Simulation summary

With DFT (r2SCAN), we obtain for rhombohedral Hf3Ti2Al3 (R-3m) a bulk modulus of 116 GPa.
Calculations on cubic Ga8As7P (F-43m) with DFT (r2SCAN) yield a bulk modulus of 74 GPa.
With DFT (r2SCAN), we obtain for hexagonal titanium(II) sulfide (P-6m2) a bulk modulus of 149 GPa.
Calculations on monoclinic BaPt2Sn2 (P2_1/m) with DFT (r2SCAN) yield a bulk modulus of 88 GPa.
Calculations on NaGe2N3 (Cmc21) with DFT (r2SCAN) yield a bulk modulus of 152 GPa.
With DFT (r2SCAN), we obtain for monoclinic magnesium thiochromite (C2/m) a bulk modulus of 71 GPa.
With DFT (r2SCAN), we obtain for hexagonal K3LaTe2O9 (P6_3/mmc) a bulk modulus of 90 GPa.
Calculations on orthorhombic Cd4TeSe3 (Pmm2) with r²SCAN+rVV10 yield a bulk modulus of 51 GPa.
With r²SCAN+U, we obtain for Li5Fe3Sb2O10 (P1) a bulk modulus of 88 GPa.
With DFT (r2SCAN), we obtain for Zn3TeO6 (C2/c) a bulk modulus of 137 GPa.
Calculations on cubic Pd2MnIn (Fm-3m) with DFT (r2SCAN) yield a bulk modulus of 138 GPa.
Calculations on α-Bi4(P2Se6)3 with r²SCAN+rVV10 yield a bulk modulus of 25 GPa.
Calculations on monoclinic Rh5Pt2 (C2/m) with DFT (r2SCAN) yield a bulk modulus of 280 GPa.
With r²SCAN+U, we obtain for MgTi2O2(PO4)2 (P21/c) a bulk modulus of 113 GPa.
With r²SCAN+rVV10, we obtain for orthorhombic Nb3SiTe6 (Pnma) a bulk modulus of 40 GPa.
Calculations on monoclinic Ho2NiMnO6 (P2_1/c) with r²SCAN+U yield a bulk modulus of 200 GPa.
With r²SCAN+U, we obtain for orthorhombic Dy2VO5 (Pnma) a bulk modulus of 146 GPa.
With DFT (r2SCAN), we obtain for monoclinic Ho2C2Te (C2/m) a bulk modulus of 84 GPa.
Calculations on cubic barium fluoride (Fm-3m) with DFT (r2SCAN) yield a bulk modulus of 61 GPa. In experiments on it, the bulk modulus is 57 GPa (cubic, polycrystal, 293 K).
Calculations on tetragonal ScInN2 (P-4m2) with DFT (r2SCAN) yield a bulk modulus of 144 GPa.
Calculations on Ca2PbSnTe4 (R-3m) with r²SCAN+rVV10 yield a bulk modulus of 43 GPa.
Calculations on rhombohedral Er2Rh3Si (R-3m) with DFT (PBEsol) yield a bulk modulus of 165 GPa.
With r²SCAN+U, we obtain for SrCu3O4 (Pm-3n) a bulk modulus of 153 GPa.
With DFT (r2SCAN), we obtain for tetragonal Sc4CoNi2 (I4/mmm) a bulk modulus of 85 GPa.
Calculations on monoclinic sodium iron double tungstate (P2/c) with r²SCAN+U yield a bulk modulus of 100 GPa.
Calculations on beta-silicon nitride with DFT (r2SCAN) yield a bulk modulus of 255 GPa. In experiments on it, the bulk modulus is 270 GPa (equation of state).
With r²SCAN+rVV10, we obtain for trigonal Y3C2 (P-3m1) a bulk modulus of 58 GPa.
Calculations on tetragonal LiTiVO4 (P4_3) with r²SCAN+U yield a bulk modulus of 130 GPa.
Calculations on hexagonal MnPtAl (P-62m) with DFT (r2SCAN) yield a bulk modulus of 141 GPa.
With DFT (r2SCAN), we obtain for monoclinic FeCo4Ni8 (C2/m) a bulk modulus of 215 GPa.
With r²SCAN+D4, we obtain for rhombohedral Ta2Mo2O11 (R-3m) a bulk modulus of 53 GPa.
Calculations on cubic GdPt3 (Pm-3m) with DFT (r2SCAN) yield a bulk modulus of 181 GPa.